{"compound": "CuAu-ordered In₀.₅Ga₀.₅P", "system": "-1.5% (001) biaxial strain", "method": "LAK", "E_strained − E_unstrained [meV per atom]": 4.006, "average in-plane stress (tensile positive) [GPa]": -1.940}
{"compound": "zinc-blende gallium arsenide", "space_group": "#216", "experiment": "volume = 22.59 Å³/atom (diffraction)", "method": "r²SCAN", "cell volume per atom [Å³/atom]": 23}
{"compound": "tetragonal Mo₂RuCu", "space_group": "#99", "method": "r²SCAN+D3(BJ)", "electronic DOS in a window of about ±0.2 eV centered on the Fermi energy [states/eV per atom]": 0.930, "Fermi-surface average of vF [10⁵ m/s]": 2.738}
{"compound": "tetragonal Hg₂ZnTe₃", "space_group": "#119", "method": "GGA-PBEsol", "bulk modulus B [GPa]": 44}
{"compound": "hcp magnesium", "system": "+4.5% (10-10) biaxial strain", "method": "GGA-PBEsol", "electronic DOS in a window of about ±0.2 eV centered on the Fermi energy [states/eV per atom]": 0.426, "Fermi-surface average of vF [10⁵ m/s]": 9.813, "ħω_p (directional average) [eV]": 7.944, "directionally averaged resistivity–mean free path product [10⁻¹⁶ Ω m²]": 9.406, "average in-plane stress (tensile positive) [GPa]": 2.284}
{"compound": "wurtzite cadmium sulfide", "space_group": "#186", "experiment": "bulk modulus = 59 GPa (hexagonal, polycrystal, 293 K)", "method": "WC", "bulk modulus B [GPa]": 69}
{"compound": "hexagonal lithium peroxide", "system": "under biaxial strain of +3% in the (11-20) plane, other dimensions fixed", "experiment": "unstrained LiO (P63/mmc): optical gap = 3.0 eV (powder, 295 K, UV/Vis diffuse reflectance)", "method": "HSE06@PBE", "calculated bandgap energy [eV]": 4.2}
{"compound": "L12 TaRh₃", "method": "DFT-LDA", "Poisson's ratio νH in the Hill approximation": 0.258, "longitudinal wave velocity of the polycrystalline aggregate [km/s]": 6.125, "transverse wave speed cT in a polycrystalline solid [km/s]": 3.497, "Debye temperature (elastic) [K]": 480.2}
{"compound": "hexagonal lanthanum scandate (LaScO₃)", "space_group": "#187", "method": "GGA-PBEsol", "electron band mass [m₀]": 0.52}
{"compound": "NaCl-type scandium arsenide", "system": "-1.2% (001) biaxial strain", "experiment": "unstrained ScAs (Fm-3m): resistivity = 219 μΩ cm (powder, 300 K, four-lead)", "method": "r²SCAN", "electrical resistivity at 300 K [uOhm cm]": 16}
{"compound": "bcc molybdenum", "system": "+3% uniaxial deformation along [111]", "experiment": "Mo (Im-3m): product of resistivity and mean free path = 7.7 10⁻¹⁶ Ω m² (film, 295 K, by Fuchs' model, Fuchs-Sondheimer fit of resistivity against thickness); unstrained Mo (Im-3m): plasma energy = 7.46 eV (Drude fit by eye to infrared optical constants), plasma energy = 5.78 eV (from infrared Drude fit, optical)", "method": "GGA-PBE", "electronic DOS in a window of about ±0.2 eV centered on the Fermi energy [states/eV per atom]": 0.619, "Fermi-surface average of vF [10⁵ m/s]": 8.083, "ħω_p (directional average) [eV]": 8.719, "free-carrier plasma energy in the ab plane [eV]": 8.686, "Drude plasma frequency for light polarized along c [eV]": 8.784, "directionally averaged resistivity–mean free path product [10⁻¹⁶ Ω m²]": 5.938}
{"compound": "cubic yttrium platinum antimonide (YPtSb)", "space_group": "#216", "experiment": "longitudinal speed of sound = 4.409 km/s (polycrystal, 92.4% dense, ultrasonic pulse echo), transverse speed of sound = 2.512 km/s (polycrystal, 92.4% dense, ultrasonic pulse echo), Debye temperature = 283 K (polycrystal, 92.4% dense, from elastic constants, from ultrasonic pulse-echo speeds of sound)", "method": "PET-OMAD-S (machine-learned potential)", "longitudinal wave velocity of the polycrystalline aggregate [km/s]": 4.250, "transverse wave speed cT in a polycrystalline solid [km/s]": 2.329, "Debye temperature (elastic) [K]": 271.0}